Calculated properties

We ran PBEsol on Be1 Cd1 Cl1 N1 (space group P3m1) (20 GPa) (remark: without LO-TO splitting) and found that its highest zone-center phonon is 1243 cm-1.
When elpasolite Cs2NaInF6 is calculated with PBE, the Poisson's ratio (Hill average) is 0.278, the longitudinal speed of sound in a polycrystal is 3.449 km/s, the transverse speed of sound in a polycrystal is 1.913 km/s and the elastic Debye temperature is 239.2 K.
We ran PBEsol on LiLaTiNbO6 (space group F-43m) and found that its density is 5.312 g/cm³, its mean distance to the nearest neighbour is 2.107 Å, its lattice constant a is 7.821 Å and its mean distance from the Li site to its 12 nearest neighbours is 2.765 Å.
We ran GW (G0W0 from PBE) on ordered GaTe0.5Se0.5 (space group P63mc) and found that its theoretical smallest direct gap is 1.142 eV. Experimentally, GaTe0.5Se0.5 (alloy, monoclinic, C2/m) has a band gap of 1.8 eV (nanostructure, photoluminescence).
We ran CHGNet 0.3.0 (machine-learned potential) on hexagonal molybdenum disilicide and found that its elastic constant C44 is 21.70 GPa, its Poisson's ratio (Hill average) is 0.422, its longitudinal speed of sound in a polycrystal is 5.909 km/s, its transverse speed of sound in a polycrystal is 2.171 km/s and its elastic Debye temperature is 307.5 K. In the lab, MoSi2 (I4/mmm) shows a Poisson's ratio of 0.17 (298 K, approximate value) and a Debye temperature of 684 K.
When NiAs-type titanium monoantimonide (uniaxial strain ∥ [0001]: +3%) is calculated with PBEsol, the mean transverse strain is -1.349 %.
We ran PBEsol on Pb5C4Ge (space group P3m1) and found that its density of states within about 0.2 eV of the Fermi level is 0.228 states/eV per atom.
We ran MACE-MPA-0+D3(BJ) (machine-learned potential) on BiSb3Pb4O14 (space group R-3m) (remark: without LO-TO splitting) and found that its highest zone-center phonon is 606 cm-1.
We ran PET-OMAD-S (machine-learned potential) on C2 Nb1 Si1 (space group P3m1) (P3m1 site ordering, fraction of unlike pairs = 12%) and found that its formation energy is 0.00 eV/atom.
When RbCs3BrICl2 (space group P4/mmm) is calculated with PBEsol, the elastic constant C33 is 31.69 GPa and the elastic constant C44 is 3.27 GPa.
We ran rev-vdW-DF2 on Br1 Ga1 S1 (space group Pmmn) (remark: doubtful) and found that its hole mass (harmonic mean over directions) is 0.686 m_e.
When Gd1 N3 Y2 (space group P-3m1) is calculated with MACE-MPA-0 (machine-learned potential), the elastic constant C44 is 112.2 GPa, the Poisson's ratio (Hill average) is 0.208, the longitudinal speed of sound in a polycrystal is 6.731 km/s, the transverse speed of sound in a polycrystal is 4.086 km/s and the elastic Debye temperature is 544.0 K.
When Al2 In1 P3 (space group I-4m2) is calculated with PBEsol, the theoretical smallest direct gap is 1.665 eV.
We ran HSE06 on Cd2 Mg1 O4 Zn1 (space group P3m1) and found that its theoretical smallest direct gap is 1.528 eV.
We ran PET-OMat-S+D3(BJ) (machine-learned potential) on Ca1 H2 O2 (space group P-3m1) (+1.5% equibiaxial strain in (0001), other strain components zero) and found that its energy relative to the unstrained cell is 1.981 meV/atom and its mean in-plane stress, positive in tension is 1.975 GPa.
We ran PBEsol on As2 Ga3 P1 (space group P3m1) and found that its theoretical band gap is 0.75 eV.